{"compound": "BiSb5Se9", "system": "sheet, uniaxial strain of +0.8% in the sheet plane, transverse to the shortest primitive vector", "method": "WC", "remark": "doubtful", "hole conductivity effective mass (directional harmonic mean) [m_e]": 0.828}
{"compound": "orthorhombic WVO4", "space_group": "Cmmm", "system": "ferromagnetic (001) planes stacked antiferromagnetically", "method": "r²SCAN", "remark": "doubtful: it includes the strain energy of another functional's geometry", "energy relative to the ferromagnetically initialized configuration [meV per V atom]": 37.47}
{"compound": "hexagonal MoTaN2", "space_group": "P63/mmc", "method": "GGA-PBEsol", "formation energy [eV/atom]": -0.8}
{"compound": "triclinic Ge4Se3S", "space_group": "P-1", "method": "rev-vdW-DF2", "calculated bandgap [eV]": 0.8, "experiment": "GeS0.25Se0.75 (alloy, Pnma): band gap = 1.27 eV (nanostructure, diffuse reflectance)"}
{"compound": "orthorhombic Li4AlTaO6", "space_group": "Amm2", "system": "ε_biax = +3% in the (100) plane, all other strains zero", "method": "GGA-PBEsol", "electron effective mass [m_e]": 1.52}
{"compound": "B1 BaSe", "system": "under 0.5 GPa", "method": "PET-OMat-S (machine-learned potential)", "bulk modulus K [GPa]": 37, "experiment": "BaSe (Fm-3m) at ambient pressure: bulk modulus = 41.5 GPa"}
{"compound": "cubic Ag2O", "space_group": "Pn-3m", "method": "SCAN", "calculated Eg (direct) [eV]": 0.243, "experiment": "band gap = 1.4 eV"}
{"compound": "tetragonal Pb3SSe2", "space_group": "I4/mmm", "method": "HSE06@PBE", "calculated Eg (direct) [eV]": 0.538}
{"compound": "HfSSe", "system": "sheet, ε_biax = -1% in plane", "method": "HSE06@PBE", "ionisation energy [eV]": 6.2}
{"compound": "CuPt-ordered Ga2PAs", "system": "uniaxial [0001] strain of +1.5%", "method": "GGA-PBE", "calculated bandgap [eV]": 0.6, "experiment": "unstrained Ga2PAs (alloy, F-43m): band gap = 2.0 eV (300 K)"}
{"compound": "trigonal ZrSiC2", "space_group": "P3m1", "method": "SevenNet-l3i5 (machine-learned potential)", "remark": "without LO-TO splitting", "ω_max(Γ) [cm⁻¹]": 808}
{"compound": "La2NiZnS6", "space_group": "R-3", "method": "WC", "density of states at the Fermi level [states/eV per atom]": 0.427}
{"compound": "monoclinic HfZr2SiO8", "space_group": "Cm", "method": "WC", "calculated bandgap [eV]": 3.5}
{"compound": "tetragonal AgS4Br", "space_group": "I41/a", "method": "WC", "V/N [Å³/atom]": 25}
{"compound": "CsBiF6", "space_group": "R-3", "system": "+5.4% shear strain between [1-100] and [0001]", "method": "GGA-PBE", "shortest Cs–neighbor distance in the first coordination shell [Å]": 3.165, "longest Cs–neighbour distance in the first coordination sphere [Å]": 3.466}
{"compound": "orthorhombic TiOHCl", "space_group": "Pmm2", "system": "+1.6% equibiaxial strain in (001)", "method": "r²SCAN", "remark": "doubtful", "V/N [Å³/atom]": 13}
{"compound": "trigonal InFe2GaO6", "space_group": "P-3m1", "system": "ε_biax = +1.5% in the (10-10) plane, all other strains zero", "method": "GGA-PBE", "average nearest-neighbor distance ⟨dNN⟩ [Å]": 2.021, "shortest Ga–neighbor distance in the first coordination shell [Å]": 2.112, "longest Ga–neighbour distance in the first coordination sphere [Å]": 2.146}
{"compound": "monoclinic In2AlGaMg2O8", "space_group": "Pm", "system": "uniaxial [001] strain of +3%", "method": "HSE06@PBE", "calculated bandgap [eV]": 3.6}
{"compound": "cubic ZrPtGe", "space_group": "F-43m", "method": "LDA", "bulk modulus K [GPa]": 168}
{"compound": "tetragonal Ge3C", "space_group": "P-4m2", "method": "GFN1-xTB (tight binding)", "G_VRH [GPa]": 49.04, "E_Hill [GPa]": 126.1, "C11 [GPa]": 178.8, "C12 [GPa]": 52.39, "C13 [GPa]": 67.98, "C33 [GPa]": 149.4}
{"compound": "monoclinic Fe3Zn4", "space_group": "C2/m", "method": "revPBE", "calculated bandgap [eV]": 0.0}
{"compound": "trigonal YLuO3", "space_group": "P3m1", "method": "SevenNet-0 (machine-learned potential)", "C44 [GPa]": 73.57, "VRH Poisson's ratio": 0.392, "polycrystalline longitudinal sound velocity [km s⁻¹]": 5.067, "vt (polycrystal) [km s⁻¹]": 2.139, "Debye temperature derived from elastic moduli [K]": 303.8}
{"compound": "B4 MgO", "method": "GGA-PBEsol", "calculated Eg (direct) [eV]": 3.351, "experiment": "MgO (Fm-3m): band gap = 8.0 eV (probably optical gap)"}
{"compound": "tetragonal EuPd2As2", "space_group": "P4/mmm", "method": "PBE+U", "magnetization M [μB/atom]": 1.4}